AlCo2Cu in P4/mmm, same cell size and shape as Ru2CuAl by mBEEF => calculated band gap 0.0 eV
AsCrS4, two-dimensional crystal, same cell size and shape as CrPS4 by LDA => calculated band gap 0.0 eV
C4H6N2S2Sn in Pmmn, at p = 3 GPa by revM11 => calculated band gap 10.2 eV
IrNbSi in F-43m by r2SCAN+SOC => calculated band gap 0.7 eV
As2BaCu4 in R-3m, -1.6% (0001) biaxial strain by HSE06 => calculated band gap 0.0 eV
C24H18N6 in P-1 by r2SCAN => calculated band gap 0.2 eV
AsBBaIr2 in I4mm, +5.4% [110]/[001] shear strain by sX-LDA => calculated band gap 0.0 eV
Cu5Ge in R32, ε = +1.5% along [11-20], all other strain components zero by HSE06 => calculated band gap 0.0 eV
O2Sn in Fd-3m, +4.5% [110]/[001] shear strain by GW (G0W0 from PBE) => calculated band gap 3.4 eV [experimental value: unstrained O2Sn (tetragonal, P42/mnm): band gap = 3.6 eV]
Sc4SnSb2Se in I-42m by HSE06 => calculated band gap 1.1 eV
γ-N4Si3 in Fd-3m, +1.5% (111) biaxial strain by HSE06 => calculated band gap 4.4 eV [experimental value: unstrained N4Si3 (γ, spinel, Fd-3m): band gap = 5.05 eV]
NbOBrI2 in C2/m, at 1 GPa by vdW-DF3-opt1 => calculated band gap 0.7 eV
BaCu2Ni in R3m by r2SCAN => calculated band gap 0.0 eV
As6Cd6RaSr2 in P-31m by r2SCAN0 => calculated band gap 1.6 eV
Ru3Co2Rh3 in Pmm2 by BEEF-vdW => calculated band gap 0.0 eV
CuMn2Se4 in Fd-3m, spins parallel by OFR2 => calculated band gap 0.0 eV
CNb2S2 in R-3m by r2SCAN+D3(BJ) => calculated band gap 0.0 eV [experimental value: CNb2S2 (MXene): band gap = 0 eV (a metal, no gap)]
CrO6RbTe in P312, at p = 5 GPa by HSE06 => calculated band gap 2.5 eV
NbSSe5Sn2 in P3m1, at p = 6 GPa by HSE06+D3(BJ) => calculated band gap 0.0 eV
Hg3Te7Zn4 in R3m, R3m atomic arrangement with 14% mixed pairs by HSE06 => calculated band gap 0.6 eV
CrO4Sr in Pnma by SG4 => calculated band gap 2.6 eV [experimental value: CrO4Sr (monazite-type, P21/c): band gap = 2.45 eV (optical absorption)]
C18H12Br4 in P-1 by HSE06+D3(BJ) (remark: doubtful: the cell isn't fully relaxed) => calculated band gap 2.1 eV
C7H8N4O in P2_1 by DSH => calculated band gap 6.3 eV
AlIn2N2P in P3m1, +3.38% [11-20]/[1-100] shear strain by HSE06 => calculated band gap 0.0 eV
Nb3HfO8 in Pmmm, -2% uniaxial strain along [100] by vdW-DF-cx => calculated band gap 0.0 eV
GePt4Te5 in R-3m, +2.4% (11-20) biaxial strain by HISS => calculated band gap 0.0 eV
Ta7Fe in I4/mmm by HSE12 => calculated band gap 0.0 eV
CoMn2Sn in F-43m, at p = 15 GPa by LAK => calculated band gap 0.0 eV
K2SiAsP in Ima2, -2.4% uniaxial strain along [001], other dimensions held by HSE06 => calculated band gap 1.9 eV
Zr3Pd2PtIn3 in P-62m by PBEsol => calculated band gap 0.0 eV
Ga3GeRh4 in R3, same cell size and shape as Co4Ga3Ge by PBEsol => calculated band gap 0.0 eV
CaCoNiSi2 in I-4m2, same cell size and shape as CaCoNiGe2 by optPBE-vdW => calculated band gap 0.0 eV